Simulation summary

compound; space group; method; average volume per atom [A^3/atom]; experimental value
AgAuPdSn; F-43m; r²SCAN; 17.7; -
Hf2VS4Se2; C2/m; r2SCAN+D3(BJ); 21.8; -
C40 niobium digermanide; -; r²SCAN; 16.2; -
SnCdSe2; P4/mmm; PBEsol; 24.2; -
ZrTiS4; P2/m; r2SCAN+D3(BJ); 20.9; -
AgCuAl4; P3m1; SevenNet-l3i5 (machine-learned potential); 15.7; -
ruthenium dioxide; P42/mnm; HISS; 10.2; volume = 10.45 Å³/atom (diffraction)
Fe3Pt4Ni2; C2/m; PBEsol; 13.0; -